First-principles data

As measured, Ga0.75Al0.25As (alloy, F-43m) has a band gap of 1.81 eV (film, 300 K, direct, reflectivity). According to PBEsol, Al1 As4 Ga3 [Amm2, orthorhombic] (-1.5% [001] uniaxial strain) has a calculated direct band gap of 0.411 eV.
At the HSE06@PBE level, a sheet of Ga3TeSeS shows a calculated direct band gap of 2.510 eV.
At the r²SCAN level, petedunnite (CaZnSi2O6) [C2/c] (+2.25% shear strain between [100] and [010]) shows a calculated direct band gap of 5.065 eV.
At the SCAN level, RbCuTiN2 [P-4m2] shows a calculated direct band gap of 1.351 eV.
According to HSE06, Cd2 Se1 Te1 [P-4m2, tetragonal] (biaxial ε∥ = -1.5%, (001) plane) has a calculated direct band gap of 1.239 eV.
According to PBE, Cl4 Mg1 Zn1 [P2/m, monoclinic] has a calculated direct band gap of 4.471 eV.
At the LDA level, Ge1 O8 Si1 Sn2 [Cmmm, orthorhombic] (-0.75% [010] uniaxial strain) shows a calculated direct band gap of 1.202 eV.
According to PBE, InAl2Sb3 [P3m1] (+0.5% uniaxial strain along [1-100]) has a calculated direct band gap of 0.411 eV.
Experiment gives KI (rocksalt, Fm-3m) at ambient pressure a band gap of 6.2 eV. At the HSE06@PBE level, KI [Fm-3m] (at 4 GPa) shows a calculated direct band gap of 5.369 eV.
According to PBEsol, Ge1 Si3 Sn2 [I-4m2, tetragonal] (at 1 GPa) has a calculated direct band gap of 0.203 eV.
At the PBE level, Ge3 Si1 [P-4m2, tetragonal] (+1.5% [100] uniaxial strain) (remark: doubtful: the gap is so narrow that the bands may be crossed or inverted) shows a calculated direct band gap of 0.285 eV.
According to r²SCAN, Ag3 Al4 Li1 O8 [C2, monoclinic] has a calculated direct band gap of 1.880 eV.
At the GW (G0W0 from PBEsol) level, zirconium(IV) silicate [P-4m2, tetragonal] shows a calculated direct band gap of 3.739 eV.
According to RPBE, Pb3ZrTi2O9 [Pm] (-0.8% biaxial strain in the (010) plane) has a calculated direct band gap of 2.394 eV.
At the HSE06@PBE level, Mo2 S5 Se3 W2 [Pm, monoclinic] (+2.4% [100] uniaxial strain) shows a calculated direct band gap of 1.769 eV.
According to WC, Sn2ZrTiO6 [P4/mmm] has a calculated direct band gap of 1.518 eV.
At the PBEsol level, alpha-NaAlO2 [R-3m] shows a calculated direct band gap of 4.879 eV.
At the r²SCAN level, Hf1 O4 Sn1 [Cmmm, orthorhombic] shows a calculated direct band gap of 3.016 eV.
According to HSE06@PBE, BAl5N5P [P3m1] has a calculated direct band gap of 2.456 eV.
At the LAK level, Ga1 In3 N6 Sc2 [Cm, monoclinic] shows a calculated direct band gap of 2.254 eV.
According to BLYP, Pb3SnTi2O9 [Cm] (-1% uniaxial strain along [010]) (remark: doubtful: the cell may not be fully relaxed) has a calculated direct band gap of 2.709 eV.
When unstrained K2SiF6 (Fm-3m) is measured, the optical gap is 9.6 eV (powder, 7.3 K, exciton peak in synchrotron VUV luminescence excitation spectrum). According to LDA, KSF [Fm-3m, cubic] (biaxial ε∥ = -0.5%, (111) plane) has a calculated direct band gap of 7.837 eV.
Measurements on unstrained InP (cubic (-43m), F-43m) find a band gap of 1.35 eV. At the LDA level, zinc-blende InP [F-43m] (+2% biaxial strain in the (001) plane, other dimensions held) shows a calculated direct band gap of 0.366 eV.
At the HSE06@PBE level, hafnium oxysulfide [P2_13, cubic] shows a calculated direct band gap of 4.872 eV.
Experiment gives unstrained TiO2 (anatase, I41/amd) a smallest direct gap of 3.5 eV. At the HSE06 level, titanium(IV) oxide [P3_121, trigonal] (+1% [0001] uniaxial strain) shows a calculated direct band gap of 4.943 eV.
According to HSE06@PBE, Ge7 S1 Se7 Sn1 [Pm, monoclinic] (+1.5% [001] uniaxial strain) has a calculated direct band gap of 1.256 eV.
At the LDA level, caesium silver bismuth chloride double perovskite [Fm-3m, cubic] shows a calculated direct band gap of 2.468 eV.
At the HSE06@PBE level, Ge1 N4 Si2 [Pm, monoclinic] ([010], [100] shear strain component = +1.5%) shows a calculated direct band gap of 5.164 eV.
Experimentally, Cu3VO4 (I-42m) has an optical gap of 1.17 eV (roughly, at an unstated temperature, by diffuse reflectance, on a powder). At the HSE06+D3(BJ) level, copper(I) orthovanadate [I-42m, tetragonal] shows a calculated direct band gap of 2.000 eV.
At the LDA level, hafnium zirconate [Pc, monoclinic] (+1% biaxial strain in (010), no Poisson relaxation) shows a calculated direct band gap of 3.753 eV.
Experiment gives Al0.5In0.5P (alloy, F-43m) a smallest direct gap of 2.61 eV (film, 6e+17 carriers per cm³, p-type cladding layer in laser structure, photoreflectance). According to HSE03, Al1 In1 P2 [R3m, rhombohedral] has a calculated direct band gap of 2.090 eV.
At the HSE06@PBE level, ZnSnO2 [P4mm] (on the lattice of CdSnO2) shows a calculated direct band gap of 2.363 eV.